Simulation summary

* cubic antiperovskite Ca3NSb, -3% isotropic strain within the (111) plane: PBE+D4 energy difference ΔE with respect to the unstrained lattice 19.69 meV/atom, avg. in-plane stress (+ = tension) -4.868 GPa
* MgZn2SSe2 in I-4m2: PBEsol V/N 22.4 Å^3/atom
* VNa3Se4 in I-43m: r2SCAN directionally averaged hole effective mass (harmonic mean) 0.597 mₑ
* antifluorite Li2S in Fm-3m, at 5 GPa: PBE shear modulus (VRH average) 38.01 GPa, Young's modulus E in the Hill approximation 93.98 GPa, single-crystal elastic constant C11 105.3 GPa, single-crystal elastic constant C12 36.44 GPa, single-crystal elastic constant C44 40.59 GPa
* tetragonal YC2: PBEsol lowest zone-center optical phonon frequency (negative if imaginary) 339.7 cm^-1
* half-Heusler PdScSb, at a pressure of 3 GPa: GLLB-SC calculated energy gap 0.22 eV; vs experimental value: PdScSb (F-43m) at ambient pressure: band gap 0.23 eV
* beta-BiKS2: PET-OMAD-S (machine-learned potential) V/N 26.6 Å^3/atom; vs experimental value: volume 27.18 Å³/atom (293 K, diffraction)
* LiPtAl2 in Fm-3m, on the lattice of LiPtGa2: LDA (remark: without LO-TO splitting) top zone-centre optical mode 419 cm^-1
* AlCu2Ni in P2/m: PBE bulk modulus 147 GPa
* L12 PdCu3: PBEsol density ρ 10.09 g/cc, mean distance to the closest neighbouring atom 2.585 angstrom, cell parameter a 3.656 angstrom, average distance from Pd to its 12 nearest neighbors 2.585 angstrom, average distance from Cu to its 12 nearest neighbors 2.585 angstrom; vs experimental value: a = 3.65 Å (L1_2)
* W3Ti in P4/mmm: PBEsol density of states N(E) averaged over approximately E_F ± 0.2 eV 0.679 states/eV per atom, average electron speed at the Fermi level 6.072 10⁵ m/s, ħω_p (directional average) 7.214 eV, basal-plane Drude plasma energy ħω_p 7.355 eV, bare c-axis plasma frequency ω_p,c 6.923 eV, bulk resistivity × MFP, directional mean 6.922 10⁻¹⁶ Ω m²
* In2ScYN4 in I-4m2: PET-OMat-S (machine-learned potential) (remark: without LO-TO splitting) top zone-centre optical mode 507 cm^-1
* wurtzite BN: rev-vdW-DF2 E_f -1.34 eV atom⁻¹; vs experimental value: formation enthalpy -263.2 kJ/mol (powder, 298.15 K, fluorine bomb calorimetry)
* chalcopyrite CdGeAs2 in I-42d: PET-OMAD-S (machine-learned potential) shear modulus (VRH average) 26.18 GPa, Young's modulus E in the Hill approximation 68.37 GPa, single-crystal elastic constant C11 84.09 GPa, single-crystal elastic constant C12 48.32 GPa, single-crystal elastic constant C13 46.72 GPa, single-crystal elastic constant C33 77.09 GPa; vs experimental value: shear modulus 28 GPa, Young's modulus 76 GPa, C11 98 GPa (single crystal), C12 60.5 GPa (single crystal), C13 59.7 GPa (chalcopyrite, single crystal, 290 K, ultrasonic wave velocity), C33 86.6 GPa (single crystal)
* WHfC in P3m1: PBE (remark: doubtful: it includes the strain energy of another functional's geometry) E_f -0.44 eV atom⁻¹
* TaTiGe2 in Pmmm: PET-OMat-S (machine-learned potential) V/N 16.5 Å^3/atom